With DFT (r2SCAN), we obtain for an antimony atom occupying a tantalum lattice site in L12 TaCo3 (x_Sb = 25%) a DOS within ~0.4 eV of EF of 0.871 states/eV per atom.
Calculations on Ru substituting for Rh in CeRhIn5 (P4/mmm) (1 in 4) with DFT (LDA) yield a DOS within ~0.4 eV of EF of 1.339 states/eV per atom, a spin polarization near the Fermi level of 32.16 %, a total magnetic moment per cell of 2.23 μB and a largest single-site spin moment (m_max) of 0.482 μB.
Calculations on an arsenic atom occupying a tin lattice site in GeSi2C2Sn (P63mc) (substituted fraction x = 1/8) with hybrid DFT (HSE06) yield a DOS within ~0.4 eV of EF of 0.123 states/eV per atom.
Calculations on a zirconium atom occupying a hafnium lattice site (site 1 of 3) in ScHf5C6 (C2/m) (substituted fraction x = 1/20) with DFT (r2SCAN) yield a DOS within ~0.4 eV of EF of 0.216 states/eV per atom.
Calculations on a sulfur atom occupying a nitrogen lattice site (site 4 of 7) in Zr2Ti2Cr3N7 (R3m) (x_S = 4.76%) with DFT (r2SCAN) yield a DOS within ~0.4 eV of EF of 0.281 states/eV per atom, a spin polarization near the Fermi level of -9.34 %, a total magnetic moment per cell of 22.18 μB and a largest single-site spin moment (m_max) of 2.536 μB.
With DFT (r2SCAN), we obtain for a neutral scandium vacancy defect (next to 12 Al, 1 La and 3 Sc) in LaSc3Al8 (P3m1) (36 atoms per supercell) a DOS within ~0.4 eV of EF of 0.541 states/eV per atom.
With HSEsol, we obtain for neutral hydrogen at an interstitial site in Nb3WO6 (P1) (30 atoms per supercell) (remark: doubtful: the cells may differ in a second way, such as a distortion that only some of them made, so their differences needn't come from the stated change) a DOS within ~0.4 eV of EF of 0.188 states/eV per atom.
Calculations on a neutral nickel vacancy defect in HfNiAl5 (P4/mmm) (28 atoms per supercell) with vdW-DF2 yield a DOS within ~0.4 eV of EF of 0.381 states/eV per atom.
With r²SCAN+rVV10, we obtain for neutral antisite vanadium on the titanium sublattice in CrTiVSe4 (P1) (35 atoms per supercell) a DOS within ~0.4 eV of EF of 0.361 states/eV per atom, a spin polarization near the Fermi level of 84.25 %, a total magnetic moment per cell of 36 μB and a largest single-site spin moment (m_max) of 3.237 μB.
Calculations on neutral hydrogen at an interstitial site in Ba3Sc2NbO9 (P-3m1) (30 atoms per supercell) with DFT (PBEsol) yield a DOS within ~0.4 eV of EF of 0.434 states/eV per atom.
With DFT (PBEsol), we obtain for neutral antisite copper on the indium sublattice in InCu3O2 (Pccm) (24 atoms per supercell) a DOS within ~0.4 eV of EF of 0.184 states/eV per atom.
With DFT (PBEsol), we obtain for Pd2AgSn (P4/mmm) a DOS within ~0.4 eV of EF of 0.460 states/eV per atom.
With DFT (PBEsol), we obtain for YMn2Si2 (I4/mmm) a DOS within ~0.4 eV of EF of 0.615 states/eV per atom, a spin polarization near the Fermi level of -6.31 % and a largest single-site spin moment (m_max) of 1.761 μB. As measured, it has an ordered moment of 2.4 μB (for Mn, 80 K, neutron powder diffraction).
Calculations on Sr2Rh4BiSb3 (C222) with hybrid DFT (HSE06) yield a DOS within ~0.4 eV of EF of 0.472 states/eV per atom.
With r²SCAN+SOC, we obtain for Ti4GaAlN2 (P-6m2) a DOS within ~0.4 eV of EF of 0.420 states/eV per atom.
Calculations on 6H-BaRuO3 with optB88-vdW yield a DOS within ~0.4 eV of EF of 0.672 states/eV per atom.
With hybrid DFT (HSE06), we obtain for Ti3SiN2 (P63/mmc) a DOS within ~0.4 eV of EF of 0.282 states/eV per atom.
With hybrid DFT (HSE06), we obtain for a zinc atom occupying an aluminum lattice site (next to 6 Al, 2 Cu and 4 Mo) in Mo4NiCuAl10 (Pmmm) (substituted fraction x = 1/20) a DOS within ~0.4 eV of EF of 0.097 states/eV per atom, a spin polarization near the Fermi level of -11.84 %, a total magnetic moment per cell of 2.204 μB and a largest single-site spin moment (m_max) of 0.945 μB.
With DFT (LDA), we obtain for an iridium atom occupying a cobalt lattice site in SrCoRuGe2 (I-4m2) (substituted fraction x = 1/5) a DOS within ~0.4 eV of EF of 0.506 states/eV per atom.
With r²SCAN+SOC, we obtain for an yttrium atom occupying a platinum lattice site in NiAs-type PtSn (substituted fraction x = 1/16) a DOS within ~0.4 eV of EF of 0.411 states/eV per atom.
With DFT (r2SCAN), we obtain for a gallium atom occupying a zinc lattice site in ScHfZnIn (P4mm) (substituted fraction x = 1/8) a DOS within ~0.4 eV of EF of 0.705 states/eV per atom.
With hybrid DFT (HSE06), we obtain for Ta5NbC6 (P-3m1) a DOS within ~0.4 eV of EF of 0.244 states/eV per atom.
With HISS, we obtain for Fe substituting for W in W2B (I4/mcm) (25% Fe) a DOS within ~0.4 eV of EF of 0.329 states/eV per atom, a spin polarization near the Fermi level of -4.82 %, a total magnetic moment per cell of 2.777 μB and a largest single-site spin moment (m_max) of 3.170 μB.
Calculations on Sc6As2PSb2Bi (C2/m) with SCAN yield a DOS within ~0.4 eV of EF of 0.210 states/eV per atom.